Simulation summary

trigonal Sr2GeMnO6 [P-3m1, #164] by DFT (PBE) (remark: not the ground state) → largest spin moment on one atom 2.689 μB
antiperovskite La3InN [Pm-3m], -3% biaxial strain in the (001) plane by DFT (r2SCAN) (remark: without LO-TO splitting) → highest zone-center phonon 341 cm-1
rhombohedral Sc3GaN4 [R-3m, #166], +1.5% [11-20] uniaxial strain by DFT (PBEsol) → volume 11 Å³/atom
orthorhombic IrMoO5 [Amm2, #38], +3% isotropic strain within the (001) plane by DFT (PBE) → volume 14 Å³/atom
monoclinic CuIn4AuSn4 [C2, #5], +1.5% isotropic strain within the (001) plane by DFT (PBEsol) (remark: doubtful) → energy relative to the unstrained cell 2.767 meV/atom
monoclinic Cd4SeTe3 [Cm, #8], Cm ordering, 46% unlike pairs by DFT (PBEsol) → energy relative to the Cm order with 42% unlike pairs -2.284 meV/atom
trigonal Ga2AlAsSb2 [P3m1, #156], +0.5% isotropic strain within the (0001) plane by DFT (PBEsol) → energy relative to the unstrained cell 0.503 meV/atom, mean in-plane stress, positive in tension 0.598 GPa
trigonal CrWSb2 [P-3m1, #164] by DFT (r2SCAN) (remark: doubtful: it includes the strain energy of another functional's geometry) → formation energy 0.3 eV/atom
Ga5P3As2 [R3m] by PET-OMat-S (machine-learned potential) → elastic Debye temperature 370.7 K
rhombohedral Mg2TiSiO6 [R3, #146] by DFT (PBE) → hole mass (harmonic mean over directions) 1.688 m_e, shear modulus (Hill average) 95.07 GPa, Young's modulus (Hill average) 241.2 GPa, elastic constant C11 353.5 GPa, elastic constant C12 142.6 GPa
tetragonal GeSiO4 [I-4m2, #119], using the SnSiO4 cell parameters by DFT (LDA) (remark: doubtful) → hole mass (harmonic mean over directions) 4.001 m_e
3R-molybdenum disulfide [R3m, #160], +2.25% isotropic strain within the (0001) plane by GFN1-xTB (tight binding) (remark: doubtful: it relaxed to a cell whose proportions differ from the given one's by over 8%) → lowest optical phonon at the zone centre (negative if imaginary) 229.2 cm⁻¹
orthorhombic RuCoNiSi6 [Imm2, #44], -0.5% isotropic strain within the (001) plane by DFT (PBE) → calculated band gap 0.0 eV
BSb, sheet, +2% biaxial strain in its plane by DFT (r2SCAN) → electron affinity 4.3 eV
cubic HfZr3N4 [Pm-3m, #221] by DFT (PBEsol) → lowest optical phonon at the zone centre (negative if imaginary) 166.5 cm⁻¹
trigonal Ge7Si [P3m1, #156], -2.25% [11-20] uniaxial strain by DFT (PBEsol) → volume 22 Å³/atom
HfSiC2 [P63mc] by DFT (PBEsol) (remark: without LO-TO splitting) → highest zone-center phonon 835 cm-1
trigonal ZrSn2S2Se4 [P3m1, #156] by rev-vdW-DF2 → density 5.281 g/cm³, mean distance to the nearest neighbour 2.679 Å, lattice constant a 3.773 Å, lattice constant c 18.08 Å, mean distance from the Zr site to its 6 nearest neighbours 2.698 Å
alpha-PbO2-type tin dioxide [Pbcn, #60] by r2SCAN+rVV10 → volume 12 Å³/atom [measured: SnO2 (P42/mnm): volume 11.97 Å³/atom (diffraction)]
ScGe2SbS5, atomically thin sheet, +1% in-plane biaxial strain by DFT (PBE) → energy relative to the unstrained cell 1.373 meV/atom, mean in-plane stress, positive in tension 1.800 N/m
trigonal Ba2LaTi3O9 [P-3m1, #164] by DFT (LDA) → formation energy -3.6 eV/atom
D022 vanadium trialuminide [I4/mmm, #139] by DFT (PBEsol) → density 3.779 g/cm³, mean distance to the nearest neighbour 2.649 Å, lattice constant a 3.746 Å, lattice constant c 8.262 Å, mean distance from the V site to its 12 nearest neighbours 2.742 Å [measured: a = 3.78, c = 8.321 Å (diffraction)]
orthorhombic VNbS4 [Cmmm, #65] by DFT (PBE) → volume 19 Å³/atom
fresnoite (Ba2TiSi2O8), +4.5% biaxial strain parallel to (001), zero out-of-plane strain by rigid-ion Morse (force field) → energy relative to the unstrained cell 51.74 meV/atom, mean in-plane stress, positive in tension 11.17 GPa
tetragonal GaAl3N4 [P-4m2, #115], -2.4% isotropic strain within the (110) plane by CHGNet 0.3.0 (machine-learned potential) → volume 11 Å³/atom
tetragonal SrSbSe2F [P4/nmm, #129] by hybrid DFT (HSE06) (remark: doubtful: the gap is so narrow that the bands may be crossed or inverted) → calculated smallest direct gap 0.132 eV
monoclinic Mo2SbS2 [P21/m, #11], -1% isotropic strain within the (001) plane by DFT (PBEsol) → lattice constant a 6.436 Å, lattice constant b 3.123 Å, lattice constant c 9.427 Å, density 6.886 g/cm³, mean distance to the nearest neighbour 2.436 Å, shortest distance from S to its first shell of neighbours 2.337 Å [measured: Mo2SbS2 (P21/m): a = 6.509, b = 3.182, c = 9.355 Å (powder X-ray diffraction, on the paper's own axes)]
CoAl3 [P4/mmm], +1.6% biaxial strain in the (001) plane by DFT (LDA) → lowest optical phonon at the zone centre (negative if imaginary) 98.89 cm⁻¹
orthorhombic Hf2NbSe6 [Immm, #71] by DFT (PBE) → formation energy -0.7 eV/atom
orthorhombic Pr2Fe6Sn3 [Amm2, #38] by DFT (PBE) → volume 20 Å³/atom
CaCl2-type vanadium dioxide [Pnnm, #58] by PBE+D2 (remark: doubtful: it includes the strain energy of another functional's geometry) → formation energy -2.4 eV/atom [measured: V2O4 (P21/c): formation enthalpy -1427.2 kJ/mol (single crystal, 298.15 K, combustion calorimetry)]
monoclinic TaNbP2 [Cm, #8] by DFT (PBE) → formation energy -1.0 eV/atom